orthorhombic MoWTaNb (No. 47); HSE06; average DOS within approximately ±0.2 eV of the Fermi level: 0.631 states/eV per atom; avg. Fermi velocity v_F: 7.042 10⁵ m/s
monoclinic ZnAg2SiSe2S2 (No. 7); r2SCAN; avg. distance from S to its 4 NNs: 2.396 Å; avg. distance from Se to its 4 NNs: 2.524 Å
TiNbMoSi6 (P2); PBEsol; bulk modulus: 186 GPa
tetragonal Co2ZnMnSe4 (No. 111); MACE-MPA-0 (machine-learned potential) (remark: doubtful: it relaxed to a cell whose proportions differ from the given one's by over 8%); bulk modulus: 31 GPa
rhombohedral Sn5S2Se2Te (No. 160), +1.2% biaxial strain in the (10-10) plane; HSE03; volume per atom: 27.9 Å^3/atom
rhombohedral SnLiAs (No. 166), -3% biaxial strain in the (10-10) plane; r2SCAN; lattice constant a: 4.247 Å; c-axis lattice parameter: 25.29 Å; ρ_calc: 5.194 g/cm^3; mean nearest-neighbor separation: 2.644 Å; distance from lithium to the closest atom in its first coordination shell: 2.588 Å; maximum distance from Li to its first-shell neighbors: 2.946 Å
hexagonal Ti2CAs (No. 194); SevenNet-0 (machine-learned potential); C44: 101.4 GPa; polycrystalline Poisson's ratio ν (Hill average): 0.330; v_L (polycrystal): 6.565 km s⁻¹; aggregate shear-wave velocity V_S: 3.304 km s⁻¹; Θ_D (elastic): 463.4 K
orthorhombic HgAg4 (No. 71); r2SCAN; average DOS within approximately ±0.2 eV of the Fermi level: 0.262 states/eV per atom
Bi2SO6 (C2/c); r2SCAN; static dielectric constant: 39.7
trigonal HgZnSe2 (No. 156); Stillinger-Weber (force field) (remark: without LO-TO splitting); highest Γ-point phonon frequency: 321 cm-1
LaScAsTe (R3m); PET-OMat-S (machine-learned potential); C44: 49.38 GPa; polycrystalline Poisson's ratio ν (Hill average): 0.244; v_L (polycrystal): 4.424 km s⁻¹; aggregate shear-wave velocity V_S: 2.574 km s⁻¹; Θ_D (elastic): 282.5 K
LiIrBiAsO6 (R3); PBEsol; volume per atom: 12.2 Å^3/atom
Sc2InAlN4 (C2/m), -2.4% uniaxial strain along [100]; r2SCAN; maximum distance from Sc to its first-shell neighbors: 2.335 Å; average transverse strain: 0.481 %
tetragonal AgNiLa2 (No. 123); PBEsol+SOC; average DOS within approximately ±0.2 eV of the Fermi level: 1.120 states/eV per atom
cubic Li3PSe4 (No. 215); HSE06; volume per atom: 31.1 Å^3/atom
rhombohedral BiBaO3; PET-MAD-S 1.6 (machine-learned potential) (remark: doubtful: the cell's symmetry or starting geometry may have kept it from a lower structure; without LO-TO splitting); highest Γ-point phonon frequency: 528 cm-1; vs experiment: BiBaO3 (breathing-distorted perovskite, C2/m): highest zone-centre phonon = 565 cm⁻¹ (Raman scattering)